DFT results

MoRuIrO₆ [No. 156] (biaxially strained by -1% in the (0001) plane) was studied in DFT (LDA), where its calculated energy gap equals 0.00 eV. Pd₉Al₂Cd [No. 164] was studied in DFT-PBEsol, where its heat of formation equals -0.49 eV per atom. CuAl₄ [No. 187] was studied in MACE-MPA-0 (machine-learned potential), where its volume per atom equals 15.3 A^3/atom. ordered Fe₂Sb₀.₅As₀.₅ [No. 74] was studied in DFT-PBEsol, where its volume per atom equals 13.9 A^3/atom. Within DFT-PBEsol, Rb₂KI₃ [No. 164] is found to have a bulk modulus B of 11 GPa. Within DFT-r2SCAN, Ga₂Al₃N₃P₂ [No. 160] is found to have a cell length a of 3.399 angstrom, a length of lattice vector c of 42.60 angstrom, a volumetric mass density of 3.790 g/cm3, a mean nearest-neighbour distance of 2.002 angstrom, a shortest bond length from P to its first coordination sphere of 2.227 angstrom and a maximum distance from P to its first-shell neighbors of 2.348 angstrom. Within DFT (LDA), AlB₄As₅ [No. 160] is found to have a volume per atom of 15.2 A^3/atom. Within MACE-MPA-0 (machine-learned potential), ScMoN₃ [No. 40] is found to have a lowest q = 0 optical phonon frequency ν_opt (minus sign if imaginary) of 88.43 1/cm. Within DFT-r2SCAN, Ti₆HfAl [No. 187] (biaxially strained by +1% in the (0001) plane) is found to have a strain along the (0001) plane normal of -0.652 %. Au₂Cd [No. 71] was studied in DFT (LDA), where its near-Fermi-level density of states (DOS, window half-width ≈ 0.2 eV) equals 0.288 states/eV per atom and its average Fermi velocity equals 13.02 10⁵ m/s. Within DFT-HSE06, ordered AlP₀.₅As₀.₂₅Sb₀.₂₅ [No. 38] (biaxially strained by +0.75% in the (001) plane) is found to have a calculated energy gap of 1.19 eV. CdHg₂Cu₂Te₅ [No. 160] was studied in DFT-PBEsol, where its volume per atom equals 29.8 A^3/atom. TaZrCN [P63mc] was studied in r2SCAN+SOC, where its heat of formation equals -1.19 eV per atom. Within SevenNet-0+D3(BJ) (machine-learned potential), Ba₂CaB₂Te₂Se₄ [No. 2] is found to have a lowest q = 0 optical phonon frequency ν_opt (minus sign if imaginary) of 32.32 1/cm. Within DFT (LDA), SnMo₂CGe₂ [No. 119] is found to have a volume per atom of 18.7 A^3/atom. BaPtZn [P63/mmc] (+2% uniaxial strain along [11-20]) was studied in r2SCAN+D3(BJ), where its near-Fermi-level density of states (DOS, window half-width ≈ 0.2 eV) equals 0.417 states/eV per atom, its energy difference ΔE with respect to the unstrained lattice equals 1.485 meV per atom and its uniaxial tensile stress (negative in compression) equals 1.000 GPa. Ga4Se2TeS3 [P1] was studied in DFT-HSE06 (remark: doubtful: it includes the strain energy of another functional's geometry), where its ΔE_mix vs. Imm2 Ga₂SeTe₂ and Imm2 Ga₂SeS₂ equals 23.05 meV per atom. Within DFT (LDA), TiRu4 [I4/m] is found to have a near-Fermi-level density of states (DOS, window half-width ≈ 0.2 eV) of 1.169 states/eV per atom. Within DFT-HSE06, BeCu₂SnSe₃S [No. 1] is found to have a volumetric mass density of 5.200 g/cm3, a mean nearest-neighbour distance of 2.257 angstrom, a cell length a of 5.538 angstrom, a unit cell dimension b of 5.566 angstrom, a length of lattice vector c of 6.673 angstrom and an average distance d_avg from Se to the 4 nearest atoms of 2.424 angstrom. Mg₄IrCu [No. 97] was studied in DFT-HSE06 (remark: without LO-TO splitting), where its highest Γ-point phonon frequency equals 298 1/cm. PbCaF₄ [No. 123] was studied in SCAN+rVV10, where its average electron effective mass equals 0.85 m0. Within DFT-PBEsol, Nb11Fe [Immm] is found to have a lowest q = 0 optical phonon frequency ν_opt (minus sign if imaginary) of 105.0 1/cm. ordered InP₀.₄As₀.₆ [No. 119] was studied in DFT-PBEsol, where its modulus of rigidity (Hill average) equals 28.21 GPa, its Hill Young's modulus EH equals 73.07 GPa, its C11 equals 103.4 GPa, its C12 equals 28.08 GPa, its C13 equals 47.08 GPa and its C33 equals 83.50 GPa. ZnAl₂Se₄ [No. 121] (biaxially strained by +1% in the (110) plane) was studied in PBEsol+U, where its energy difference ΔE with respect to the unstrained lattice equals 1.379 meV per atom and its mean biaxial stress (tension positive) equals 1.004 GPa. Sn₆SeTe₅ [No. 12] was studied in DFT-HSE06 (remark: doubtful: the gap is so narrow that the bands may be inverted), where its hole eff. mass (directional harmonic avg.) equals 0.045 m0. Within vdW-DF3-opt1, AgAlSe₂ [No. 115] is found to have a volume per atom of 24.3 A^3/atom. Experimentally, AgAlSe2 (I-42d) has a volume of 23.83 Å³/atom (diffraction). CdAl₂Se₄ [No. 121] was studied in PET-OMAD-S (machine-learned potential), where its heat of formation equals -0.76 eV per atom. Within MACE-MPA-0 (machine-learned potential), ordered Hf₀.₅Zr₁.₅P [No. 107] is found to have a lowest q = 0 optical phonon frequency ν_opt (minus sign if imaginary) of 96.53 1/cm. Cu₂InBTe₃Se [No. 1] was studied in DFT-r2SCAN, where its average electron effective mass equals 0.23 m0. Within DFT-HSE06, Al4La [I4/mmm] is found to have a calculated energy gap of 0.00 eV. Within r2SCAN+D3(BJ), C₂BiSbO₆ [No. 160] is found to have a volume per atom of 13.1 A^3/atom. Within DFT-r2SCAN, Mg₅ZnO₆ [No. 123] (under 6 GPa pressure) is found to have a volume per atom of 9.0 A^3/atom.